DFT results

We ran r2SCAN on spinel Zn2SnO4 (Fd-3m) and found that its calculated lowest direct band-gap energy E_dir is 1.109 eV.
When trigonal ordered Cd0.5Zn0.5S (P3m1) (+2% biaxial strain in the (0001) plane, other dimensions held) is calculated with HSE06, the calculated lowest direct band-gap energy E_dir is 2.253 eV.
We ran HSEsol on trigonal In2AlN3 (P-3m1) (+2.4% biaxial strain in the (0001) plane, other dimensions held) and found that its calculated lowest direct band-gap energy E_dir is 1.907 eV.
When monoclinic BaCF (C2/m) (+1.2% biaxial strain in the (001) plane) is calculated with WC, the calculated lowest direct band-gap energy E_dir is 3.339 eV.
We ran ωB97X on tetragonal Na2MgI4 (I4/mmm) and found that its calculated lowest direct band-gap energy E_dir is 7.990 eV.
We ran HSE06 on tetragonal BeGa2SiN4 (I-42m) and found that its calculated lowest direct band-gap energy E_dir is 4.863 eV and its directionally averaged hole effective mass (harmonic mean) is 0.553 mₑ.
In the lab, unstrained ZnS (8H, P63mc) shows a band gap of 3.83 eV. We ran GW (G0W0@r2SCAN) on 8H-ZnS (P63mc) (+1.6% biaxial strain in the (11-20) plane, other dimensions held) and found that its calculated lowest direct band-gap energy E_dir is 3.438 eV.
When Ba3Sc4O9 (R-3) (+1.5% biaxial strain in the (11-20) plane) is calculated with r2SCAN+rVV10, the calculated lowest direct band-gap energy E_dir is 4.123 eV.
We ran rev-vdW-DF2 on trigonal Be3Zn3S5Se (P3m1) (-2% biaxial strain in the (0001) plane) and found that its calculated lowest direct band-gap energy E_dir is 2.022 eV.
We ran PBEsol on tetragonal In4GaAl3Sb8 (I-4m2) (remark: doubtful: the gap is so narrow that the bands may be crossed or inverted) and found that its calculated lowest direct band-gap energy E_dir is 0.114 eV.
We ran B1WC on cubic Zn6SnO8 (Fm-3m) and found that its calculated lowest direct band-gap energy E_dir is 2.559 eV.
When monoclinic CdAlSiN3 (P2_1) (+3% biaxial strain in the (100) plane) is calculated with MGGAC, the calculated lowest direct band-gap energy E_dir is 3.326 eV.
We ran HSE06+D3(BJ) on orthorhombic AuAlS2 (Pccm) and found that its calculated lowest direct band-gap energy E_dir is 2.623 eV.
We ran HSE06+D3(BJ) on rhombohedral Ge4SF6 (R3) (at 1.5 GPa) and found that its calculated lowest direct band-gap energy E_dir is 4.073 eV.
We ran HSE06 on monoclinic NaLiMg2I6 (Cm) and found that its calculated lowest direct band-gap energy E_dir is 4.348 eV.
Experimentally, Mg0.5Zn0.5O (alloy, P63mc) has a band gap of 4.5 eV (film). We ran HSE06 on tetragonal ordered Mg0.5Zn0.5O (P-4m2) (-2% uniaxial strain along [001]) and found that its calculated lowest direct band-gap energy E_dir is 3.714 eV.
When orthorhombic CsPH2 (Imm2) is calculated with HSE06, the calculated lowest direct band-gap energy E_dir is 2.893 eV.
When ZnAl2GeN4 (Pm) (on the lattice of ZnAl2SnN4) is calculated with HSE06, the calculated lowest direct band-gap energy E_dir is 2.440 eV.
We ran WC on cubic ZrAuGa (F-43m) (+0.75% uniaxial strain along [001]) and found that its calculated lowest direct band-gap energy E_dir is 0.541 eV.
When rhombohedral HfSi5C6 (R3) (+3% biaxial strain in the (0001) plane) is calculated with DSH, the calculated lowest direct band-gap energy E_dir is 3.230 eV.
We ran PBEsol on In3AlO6 (P-6m2) (+1.6% uniaxial strain along [11-20]) and found that its calculated lowest direct band-gap energy E_dir is 1.642 eV.
When rhombohedral ordered Sc0.5Al0.5N (R3m) (-3% biaxial strain in the (11-20) plane) is calculated with PBEsol, the calculated lowest direct band-gap energy E_dir is 3.001 eV.
We ran HSE06 on monoclinic Cs4AuLiAs2 (C2/m) and found that its calculated lowest direct band-gap energy E_dir is 1.689 eV.
When orthorhombic Pb2SnSSe2 (Imm2) is calculated with HISS, the calculated lowest direct band-gap energy E_dir is 0.493 eV and the directionally averaged hole effective mass (harmonic mean) is 0.107 mₑ.
We ran GW (G0W0@PBEsol) on ScInSb2S6 (R3m) (+3% biaxial strain in the (0001) plane, other dimensions held) and found that its calculated lowest direct band-gap energy E_dir is 1.172 eV.
We ran PBEsol on orthorhombic Ba2MgS3 (Immm) and found that its calculated lowest direct band-gap energy E_dir is 2.046 eV.
When Cu3AgCl4 (I-42m) (-0.8% biaxial strain in the (001) plane) is calculated with GW (G0W0@HSE06), the calculated lowest direct band-gap energy E_dir is 2.439 eV.
We ran HSE06 on Al2AsSb (P3m1) (+1% biaxial strain in the (0001) plane, other dimensions held) and found that its calculated lowest direct band-gap energy E_dir is 0.883 eV.
In experiments on Ga0.8Al0.2N (alloy, wurtzite, P63mc), the band gap is 3.88 eV (film, 295 K, optical transmission). When tetragonal ordered Ga0.8Al0.2N (I-4m2) is calculated with HSE06, the calculated lowest direct band-gap energy E_dir is 3.457 eV.
We ran HSE06 on orthorhombic GaAlB2P4 (Amm2) and found that its calculated lowest direct band-gap energy E_dir is 1.425 eV.
When Zn5S3SeTe (R3m) (+3% biaxial strain in the (10-10) plane) is calculated with HSE12s, the calculated lowest direct band-gap energy E_dir is 0.787 eV, the elastic strain energy is 14.66 meV atom⁻¹ and the mean biaxial stress (tension positive) is 3.411 GPa.
When rhombohedral Mg2Hg5Te7 (R3m) is calculated with HSE06, the calculated lowest direct band-gap energy E_dir is 0.357 eV and the directionally averaged hole effective mass (harmonic mean) is 0.096 mₑ.